Computed values

PbSnGe₂ (P3m1) by PET-OMAD-S (machine-learned potential) (remark: without LO-TO splitting) -> highest zone-center phonon 210 cm⁻¹
BiAg₅S₄ (Cmc2₁) by MACE-MPA-0 (machine-learned potential) (remark: without LO-TO splitting) -> highest zone-center phonon 292 cm⁻¹
HfZrNi6 (P-6m2) by PET-OMat-S (machine-learned potential) (remark: without LO-TO splitting) -> highest zone-center phonon 250 cm⁻¹
RuNi (P4/mmm) by DFT-PBE (remark: without LO-TO splitting) -> highest zone-center phonon 234 cm⁻¹
Zr₈O₁₃ (R3̄) by DFT-PBE (remark: without LO-TO splitting) -> highest zone-center phonon 710 cm⁻¹
PbCd₂P₂ (P4̄m2) by PET-MAD-S 1.6 (machine-learned potential) (remark: without LO-TO splitting) -> highest zone-center phonon 221 cm⁻¹
KCuO (F-43m) by PW91 (remark: without LO-TO splitting) -> highest zone-center phonon 273 cm⁻¹
TiSiO₄ (Cmmm), constrained to the SnSiO₄ lattice by MACE-MPA-0 (machine-learned potential) (remark: without LO-TO splitting) -> highest zone-center phonon 734 cm⁻¹
GaB₂As₃ (Imm2), (001) plane strained biaxially by +1% by DFT-PBE (remark: without LO-TO splitting) -> highest zone-center phonon 616 cm⁻¹
wurtzite ZnS (P63mc) by revPBE+D3 (remark: without LO-TO splitting) -> highest zone-center phonon 354 cm⁻¹; vs experimental value: ZnS (F-43m): highest zone-centre phonon = 276.9 cm⁻¹ (inelastic neutron scattering at room temperature)
Co3Pt2 (C2/m) by MACE-MPA-0 (machine-learned potential) (remark: without LO-TO splitting) -> highest zone-center phonon 210 cm⁻¹
rock-salt ErSb (Fm3̄m) by DFT (r2SCAN) (remark: without LO-TO splitting) -> highest zone-center phonon 141 cm⁻¹
Hg₂Cd₄STe₅ (P3m1) by DFT (LDA) (remark: without LO-TO splitting) -> highest zone-center phonon 268 cm⁻¹
CsS2 (I4/mmm) by PET-OMAD-S (machine-learned potential) (remark: without LO-TO splitting) -> highest zone-center phonon 594 cm⁻¹
δ-TiH₂ by DFT (r2SCAN) (remark: without LO-TO splitting) -> highest zone-center phonon 1323 cm⁻¹
NiCoRu₂ (P3m1) by PET-OMat-S (machine-learned potential) (remark: without LO-TO splitting) -> highest zone-center phonon 270 cm⁻¹
VC (Fm3̄m), constrained to the NbC lattice by DFT-PBEsol (remark: without LO-TO splitting) -> highest zone-center phonon 309 cm⁻¹
SnCoAg₂ (Pm) by MACE-MPA-0 (machine-learned potential) (remark: without LO-TO splitting) -> highest zone-center phonon 177 cm⁻¹
Al₆GaAs₆Sb (R3m) by PET-OMat-S+D3(BJ) (machine-learned potential) (remark: without LO-TO splitting) -> highest zone-center phonon 385 cm⁻¹
Sr₄GeBr₄ (P4̄3m) by PET-OMat-S (machine-learned potential) (remark: without LO-TO splitting) -> highest zone-center phonon 149 cm⁻¹
Fe₈CrW₃ (P3m1) by SevenNet-0 (machine-learned potential) (remark: without LO-TO splitting) -> highest zone-center phonon 446 cm⁻¹
PtCo (P6₃/mmc) by EAM (force field) (remark: without LO-TO splitting) -> highest zone-center phonon 254 cm⁻¹
Zr₂SrPbO₆ (Cm) by MACE-MPA-0 (machine-learned potential) (remark: without LO-TO splitting) -> highest zone-center phonon 732 cm⁻¹
Sb2Te3 (R-3m), +2% biaxial strain in the (0001) plane, other dimensions held by PBE+D3(BJ) (remark: without LO-TO splitting) -> highest zone-center phonon 160 cm⁻¹; vs experimental value: unstrained Sb2Te3 (rhombohedral layered tetradymite type, R-3m): highest zone-centre phonon = 165.3 cm⁻¹ (single crystal, 300 K, Raman spectroscopy)